Computed values

Task: estimate the r2SCAN result for Ta2NiAs in P21/m.
Answer: ΔE_f -0.46 eV per atom

Q: What does DD-RSH-CAM with spin-orbit coupling give for ZnAlAsS in #160?
A: The theoretical E_gap is 2.55 eV.

Q: What does Boltzmann equation in r2SCAN+rVV10 give for CaB2C6 in #42?
A: The fraction of the phonon thermal conductivity carried by interband tunneling at 300 K (r2SCAN BTE) is 0.92 %, the lattice thermal conductivity anisotropy ratio κ_max/κ_min at 300 K (BTE, r2SCAN) is 7.22, the minimum over directions of the lattice thermal conductivity κ_l at 300 K from r2SCAN Boltzmann transport is 11.06 W/(m K), the mean fractional phonon linewidth at T = 300 K from r²SCAN Boltzmann transport calculations is 0.97 % and the direction-averaged lattice contribution to the thermal conductivity at 300 K from Boltzmann transport theory at the r2SCAN level is 53.25 W/(m K).

Task: estimate the r2SCAN result for RbMn6O12 in P-1.
Answer: cell volume per atom 11.0 Å^3/atom

Task: estimate the r2SCAN result for TaO(PO4) in #85.
Answer: cell volume per atom 11.9 Å^3/atom
In experiments on TaO(PO4) (P21/c), the volume is 14.08 Å³/atom (diffraction).

Task: estimate the Boltzmann equation in r2SCAN result for MgAl2S4 in Fd-3m.
Answer: fraction of the phonon thermal conductivity carried by interband tunneling at 300 K (r2SCAN BTE) 6.00 %, lattice thermal conductivity anisotropy ratio κ_max/κ_min at 300 K (BTE, r2SCAN) 1.00, minimum over directions of the lattice thermal conductivity κ_l at 300 K from r2SCAN Boltzmann transport 10.59 W/(m K), mean fractional phonon linewidth at T = 300 K from r²SCAN Boltzmann transport calculations 1.40 % and isotropic average of the lattice thermal conductivity at 300 K at the r2SCAN level 10.6 W/(m K)

Task: estimate the r2SCAN result for the (101) face of maleevite (BaSi2B2O8).
Answer: γ_surf 0.84 J/m²

Q: What does r2SCAN give for Pr2TiO5 in #62?
A: The density is 5.60 g/cm³ and the E_hull (compound itself excluded from the hull) is -22 meV/atom.